## ZnGe2HfO5 [P3m1]
HSE06@PBE results
calculated E_gap: 2.05 eV

## S1 Se3 Te2 Zn6 [P3m1], at 4.5 GPa
PW91 results
hole effective mass (harmonic mean over directions): 0.245 m0

## Ca1 Cu1 P1 [P63/mmc]
r²SCAN results
V/N: 18.4 Å3/atom

## defect chalcopyrite HgGa2Se4 [I-4], -3% biaxial strain in the (110) plane, other dimensions held
PBE+D3(BJ) results
average electron effective mass: 0.11 m0

## Co [Fm-3m]
GGA-PBE results
V/N: 10.9 Å3/atom
measured: volume 11.13 Å³/atom (291 K, diffraction)

## Ba1 Ge1 O2, 2D slab, using the PbGeO2 cell parameters
HSE results
conduction band minimum below the vacuum level: 0.95 eV

## Al1 As1 Ga2 Sb2 [Imm2], biaxially strained by -3% in the (001) plane
LDA results
remark: doubtful: the gap is so narrow that the bands may be crossed or inverted
calculated E_gap: 0.14 eV

## Cs4 Hf1 I12 Sn1 [R-3m]
GGA-PBE results
density: 4.493 g/cm3
mean NN distance: 3.188 Å
a-axis lattice constant: 8.510 Å
unit-cell edge length c: 41.58 Å
mean Hf-site bond distance (CN = 6): 2.862 Å

## rock-salt lanthanum monoselenide
SevenNet-l3i5 (machine-learned potential) results
Voigt–Reuss–Hill shear modulus: 28.52 GPa
E_Hill: 75.95 GPa
C11: 182.1 GPa
C12: 21.69 GPa
C44: 11.79 GPa
Poisson's ratio (Voigt–Reuss–Hill average): 0.332

## ordered Hf0.25Ti0.75O2 [C222], biaxially strained by +4.5% in the (010) plane
PBE0 results
calculated direct band gap: 4.142 eV

## NaCl-type calcium telluride, uniaxial [001] strain of +2%
r²SCAN results
V/N: 33.1 Å3/atom
measured: unstrained CaTe (Fm-3m): volume 31.93 Å³/atom (diffraction)

## B2 Hg1 O6 Sr2 [R-3m]
GGA-PBE results
average electron effective mass: 0.36 m0

## Cr1 O2 Pt1 [C2/m], biaxially strained by -2% in the (010) plane
CHGNet 0.3.0 (machine-learned potential) results
V/N: 11.7 Å3/atom

## ordered AlSe0.5S0.5 [P-6m2], biaxially strained by +1.5% in the (0001) plane
LDA results
calculated E_gap: 1.07 eV

## rutile vanadium dioxide [P42/mnm]
PW91 results
D(E) averaged from about 0.2 eV below to about 0.2 eV above E_F: 0.484 states/eV per atom
spin polarisation near the Fermi level: 91.82 %
maximum site-projected spin moment: 0.915 Bohr magnetons

## Co5 Cu1 [P-6m2], ε_biax = +3% in the (0001) plane, all other strains zero
GGA-PBE results
remark: doubtful
elastic strain energy: 27.01 meV per atom

## ReTe2 (rhenium ditelluride) [Pa-3], biaxially strained by +1.6% in the (110) plane
GGA-PBE results
calculated E_gap: 0.00 eV

## Al1 Cu2 Ni1 [F-43m], at 1.5 GPa
WC results
D(E) averaged from about 0.2 eV below to about 0.2 eV above E_F: 0.396 states/eV per atom
average Fermi velocity: 8.159 10⁵ m/s

## ordered Ta0.25Nb0.75C [Pmmm]
GGA-PBE results
D(E) averaged from about 0.2 eV below to about 0.2 eV above E_F: 0.349 states/eV per atom

## KV6O15F [Amm2]
r²SCAN results
calculated E_CBM − E_VBM over the mesh k-points only (may exceed the true E_g, taken as 0 if below 0.1 eV): 0.16 eV

## In5P4As [I-4m2], -1.5% biaxial strain in the (001) plane
GGA-PBE results
V/N: 26.7 Å3/atom

## YSc2InN4 [I-4m2]
LDA results
hole effective mass (harmonic mean over directions): 0.326 m0

## Ba2 O6 Sn1 Ti1 [P4mm]
rigid-ion Morse (force field) results
remark: doubtful
relative total energy (P4/mmm phase taken as zero): -3.96 meV per atom

## PbSe, sheet, -1% biaxial strain in its plane
GGA-PBEsol results
average electron effective mass: 0.11 m0